Calculated properties

r2SCAN+rVV10 run on Ge4SSe3 (space group Cc) finished: volume = 22.9 Å³ per atom
DFT (PBE) run on tetragonal indium aluminum phosphide InAlP2 (space group #115) finished: volume = 23.4 Å³ per atom
PBEsol+U run on rhombohedral magnesium titanate (space group #160) finished: volume = 11.7 Å³ per atom [experiment: MgTiO3 (R-3): volume = 10.26 Å³/atom (diffraction)]
r2SCAN+D3(BJ) run on trigonal Ti4SSe7 (space group #156) finished: volume = 21.7 Å³ per atom
MACE-MPA-0 (machine-learned potential) run on GaAlO3 (space group R3c), +1.6% biaxial strain in the (0001) plane finished: volume = 9.5 Å³ per atom
DFT-LDA run on WCo (space group Pm-3m) finished: volume = 12.7 Å³ per atom
PET-OMat-S (machine-learned potential) run on monoclinic hafnium zirconium nitride Hf2Zr3N5 (space group #12), under biaxial strain of +1.2% in the (010) plane finished: volume = 12.1 Å³ per atom
RPBE run on orthorhombic InAlAsBi (space group #25), under biaxial strain of -2% in the (100) plane finished: volume = 31.1 Å³ per atom
DFT (PBE) run on hexagonal tantalum molybdenum carbide TaMo2C3 (space group #187) finished: volume = 10.8 Å³ per atom
DFT (PBEsol) run on tetragonal potassium yttrium tin oxide KYSn2O6 (space group #121) finished: volume = 12.8 Å³ per atom
DFT (PBE) run on trigonal cesium silver oxide CsAg3O2 (space group #164) finished: volume = 27.7 Å³ per atom
PBE+U run on monoclinic zinc chromium cobalt oxide Zn2Cr3CoO8 (space group #12) finished: volume = 10.6 Å³ per atom